First-principles data

We ran EAM (force field) on L10 NiFe (#123) (at 20 gigapascals) and found that its volume is 9.8 Å³/atom. In the lab, NiFe (P4/mmm) at ambient pressure shows a volume of 11.49 Å³/atom (diffraction).
We ran PBEsol on Ge3Si7 (R3m) (-1% biaxial strain in the (0001) plane) and found that its strain normal to the (0001) plane is 0.438 %.